First-principles data

compound, symmetry, system, functional, remark, result, lab value
HfPtSe2Te2, Cm, "2D sheet, 3 layers", r²SCAN+D3(BJ), doubtful, ionization potential 5.0 eV, -
MnAl(110), Pm-3m, 18.5 Å film, HSE06, -, magnetic moment 1.8 μB/atom, -
ZrTiVN3, P3m1, "S substituting for N (next to 3 Ti and 3 V), 1 in 12", PBEsol+DMFT, -, largest lasting moment of a d shell in the paramagnet 0.969 μB; largest instantaneous moment of a d shell 2.039 μB, -
AgCu(001), P21/m, 6.0 Å film, PBEsol, -, surface energy 1.3 J/m2, -
CoNi2Al2(0001), R-3m, 9.7 Å film, PBEsol, -, magnetic moment 0.1 μB/atom, -
GaN, -, "Au substituting for Ga, 25% Au", TM, doubtful, net spin moment of the cell 0.139 μB; largest spin moment on one atom 0.061 μB, -
CrMnRh6, P-6m2, "neutral Cr-on-Rh antisite (site 2 of 2), 24-atom cell, from the pure elements", PBEsol, doubtful, formation energy 0.0 eV, -
Fe5Si3, P63/mcm, "Pd substituting for Si, 16.7% Pd", AM05, -, density of states within about 0.4 eV of the Fermi level 0.854 states/eV per atom; spin polarisation near the Fermi level -42.86 %; net spin moment of the cell 18.92 μB; largest spin moment on one atom 2.474 μB, -
CuAgTlAlS4, I-4, -, PBEsol, -, elastic constant C44 31.08 GPa; highest zone-centre vibration of the computed cell 417.1 cm⁻¹; energy of mixing from Ag2TlAlS4 and Cu2TlAlS4 in the I-4 structure -4.121 meV/atom; Poisson's ratio (Hill average) 0.356; longitudinal speed of sound in a polycrystal 4.392 km/s; transverse speed of sound in a polycrystal 2.078 km/s, -
Ba2ScTaO6, P4/mmm, "neutral O monovacancy (next to 2 Ta), 40-atom cell, from the pure elements", PBEsol, -, formation energy 6.5 eV, -
SnSi7C2, Cm, -, rSCAN, -, density of states within about 0.4 eV of the Fermi level 0.054 states/eV per atom, -
ZrIr6Al5, Cmmm, -, MACE-MPA-0 (machine-learned potential), -, bulk modulus 249 GPa, -
clinopyroxene CoGeO3(001), -, 7.4 Å film, PBEsol+DMFT, -, largest lasting moment of a d shell in the paramagnet 2.912 μB; largest instantaneous moment of a d shell 2.929 μB, -
UNCl, P4/nmm, -, PBEsol, -, volume 17 Å³/atom, volume 17.97 Å³/atom (diffraction)
La2Y3LuO9, P3m1, "neutral Li interstitial defect, 45-atom cell, from the pure elements", MACE-MPA-0+D3(BJ) (machine-learned potential), -, formation energy 0.1 eV, -
AgSbTe2, I41/amd, "Ge substituting for Sb, 1 in 8", HSE06, -, calculated gap between filled and empty levels 0.000 eV, -